ScCaAgF6 [P3] | DD-RSH-CAM | calculated band gap 8.66 eV
ordered Cs0.25Rb0.75PbI3 [Pm] | r²SCAN | shear modulus (Hill average) 6.18 GPa | Young's modulus (Hill average) 16.05 GPa | highest zone-centre vibration of the computed cell 117.9 cm⁻¹ | energy of mixing from CsPbI3 and RbPbI3 in the Pnma structure -0.137 meV/atom | Poisson's ratio (Hill average) 0.297 | longitudinal speed of sound in a polycrystal 2.057 km/s
cubic Al3Zr | PBEsol | density of states within about 0.2 eV of the Fermi level 0.459 states/eV per atom | mean Fermi velocity 7.128 10⁵ m/s
ordered Zr0.5Ti0.5TaSi [Cm] | r²SCAN | formation energy -0.67 eV per atom
BiHfTi2 [P4/mmm] | PBEsol | lowest optical phonon at the zone centre (negative if imaginary) 100.5 cm⁻¹
Zn3S2Te [I-4m2] | HSE06 | calculated band gap 2.18 eV
smithsonite (ZnCO3) [R-3c], -3% biaxial strain in the (11-20) plane | PBEsol | lowest optical phonon at the zone centre (negative if imaginary) 134.3 cm⁻¹ | mean lattice thermal conductivity at 300 K 6.069 W/(m K) | lattice thermal conductivity across the c axis at 300 K 6.087 W/(m K) | lattice thermal conductivity along the c axis at 300 K 6.034 W/(m K) | mean lattice thermal conductivity at 300 K with a single isotope of each element 6.171 W/(m K); vs lab value: unstrained ZnCO3 (R-3c): thermal conductivity 3.43 W/(m K) (polycrystal, 97% dense, 308 K, steady state); unstrained ZnCO3 (smithsonite, R-3c): thermal conductivity 2.56 W/(m K) (298 K)
CaSiTeO6 [P312] | TPSS | formation energy -2.20 eV per atom
Ti3N [R-3c] | MACE-MPA-0 (machine-learned potential) | volume 13.8 Å³ per atom
ordered K0.25Na0.25Li0.5BeSb0.5P0.5 [Cm] | r²SCAN | elastic Debye temperature 379.2 K
SnPdMg5 [P4/mmm] | SG4 | formation energy -0.32 eV per atom
ZnCoMn2 [P4mm] | HSEsol | lowest optical phonon at the zone centre (negative if imaginary) 151.8 cm⁻¹